A (1 0 1)-oriented surface of beta-iron disilicide (treated as non-magnetic) was studied in DFT (r2SCAN), where its work function φ equals 4.91 eV. Measurements on FeSi2 (Cmce) find a work function of 4.7 eV (film, ultraviolet photoelectron spectroscopy).